Calculated properties

| Crystal | Space group | Case | experiment | Theory | Result |
|---|---|---|---|---|---|
| CuP2 | P21/c | - | volume 16.14 Å³/atom (diffraction) | PET-OMAD-S+D3(BJ) (machine-learned potential) | average volume per atom 15.0 Å^3/atom |
| (112̄0) SnCdLi surface | No. 194 | slab thickness = 9.6 Å | - | DFT (PBEsol) | electronic density of states near the Fermi level (within about 0.2 eV) 0.336 states/eV per atom |
| (112̄0) MoNbN₂ surface | No. 187 | slab thickness = 4.3 Å | - | DFT (PBEsol) | workfunction 3.88 eV |
| Bi₂Te₂Se | No. 166 | two-dimensional (2D) nanosheet, 1 monolayer | - | r2SCAN+D3(BJ) | electron affinity χ 4.39 eV |